1. BaInAl [I4/mmm]: hybrid DFT (HSE06) formation energy -0.29 eV/atom
2. trigonal AIS [P3m1, No. 156]: DFT-PBEsol volume 24.1 Å³/atom; vs measured: AgInS2 (R-3m): volume = 19.76 Å³/atom (diffraction)
3. cubic Ti2MoPt [Fm-3m, No. 225]: DFT-PBEsol volume 15.0 Å³/atom
4. rhombohedral BaIr2Cu [R3m, No. 160], -1.2% isotropic strain within the (0001) plane: DFT (LDA) density of states within about 0.2 eV of the Fermi level 1.040 states/eV per atom, mean Fermi velocity 2.551 10⁵ m/s